First-principles data

DFT-HSE06 run on Cu2O (Pn-3m), at 8 GPa finished: calculated energy band gap = 2.2 eV; vs measured: Cu2O (Pn-3m) at ambient pressure: band gap = 2.17 eV (0 K, direct)
DFT-PBEsol run on beta-CsCl finished: lattice constant a = 6.902 Å, density ρ = 3.401 g/cm^3, mean distance to the closest neighbouring atom = 3.451 Å; vs measured: a = 7.02 Å (rocksalt), density = 3.23 g/cm³ (halite type, high-temperature phase)
DFT-PBEsol run on D022 TiAl3 (I4/mmm) finished: Debye temperature (elastic) = 680.0 K; vs measured: Debye temperature = 681 K (single crystal, 295 K, from elastic constants, ultrasonic velocities)
PET-OMAD-S (machine-learned potential) run on AgPt (P4/mmm) finished: Debye temperature (elastic) = 252.8 K
PBEsol+D3 run on CsAu (Pm-3m), +1% isotropic strain within the (001) plane finished: calculated energy band gap = 0.6 eV; vs measured: unstrained CsAu (Pm-3m): band gap = 2.5 eV
DFT-PBEsol run on half-Heusler ZrRuSb finished: volume = 21 A^3/atom
DFT-PBEsol run on ScZnSb (F-43m) finished: density of electronic states g(E) within roughly 0.2 eV on either side of the Fermi level = 0.742 states/eV per atom, ⟨vF⟩ = 4.820 10⁵ m/s
PET-OMAD-S (machine-learned potential) run on BAlP2 (P-4m2) finished: Hill-averaged shear modulus GH = 60.67 GPa, Hill-averaged Young's modulus = 154.0 GPa, C11 = 193.1 GPa, C12 = 44.91 GPa, C13 = 79.10 GPa, C33 = 216.8 GPa
DFT-PBEsol run on W2N (I41/amd) finished: lowest optical-branch frequency at the BZ center (negative for an imaginary mode) = 107.8 cm⁻¹
PET-OMAD-S (machine-learned potential) run on rock-salt TiN (Fm-3m), at 7.5 GPa finished: Hill-averaged shear modulus GH = 169.6 GPa, Hill-averaged Young's modulus = 426.3 GPa, C11 = 643.7 GPa, C12 = 116.7 GPa, C44 = 125.3 GPa, polycrystalline Poisson's ratio ν (Hill average) = 0.257; vs measured: TiN (Fm-3m) at ambient pressure: shear modulus = 210 GPa (polycrystal, 298 K), Young's modulus = 450 GPa (298 K), Poisson's ratio = 0.19 (polycrystal, 298 K); TiN (cubic, Fm-3m) at ambient pressure: C11 = 625 GPa, C12 = 165 GPa, C44 = 163 GPa
DFT-PBEsol run on ZrTaC2 (P4/mmm) finished: electron-phonon resistivity at 300 K = 17 micro-ohm cm
DFT-r2SCAN run on HfWC (P3m1) finished: volume = 14 A^3/atom
DFT-PBEsol run on rock-salt LaSe finished: formation enthalpy = -2.0 eV atom⁻¹; vs measured: formation enthalpy = -398.5 kJ/mol (298 K)
DFT-r2SCAN run on wurtzite SiGe (P63mc), +3.6% biaxial strain in the (0001) plane finished: lattice constant a = 4.044 Å, unit cell dimension c = 6.402 Å, density ρ = 3.690 g/cm^3, mean distance to the closest neighbouring atom = 2.425 Å, shortest Ge nearest-neighbour distance = 2.425 Å, first-shell Ge bond distance (max.) = 2.460 Å
DFT-r2SCAN run on B4AsN3 (P-43m) finished: volume = 8 A^3/atom
DFT-PBEsol run on CaF2 (Fm-3m) finished: lowest optical-branch frequency at the BZ center (negative for an imaginary mode) = 252.9 cm⁻¹, lattice thermal conductivity (κxx + κyy + κzz)/3 at room temperature = 9.376 W/mK, mean phonon thermal conductivity κph at room temperature, excluding phonon-isotope scattering = 9.421 W/mK; vs measured: thermal conductivity = 10 W/(m K) (fluorite, 273 K)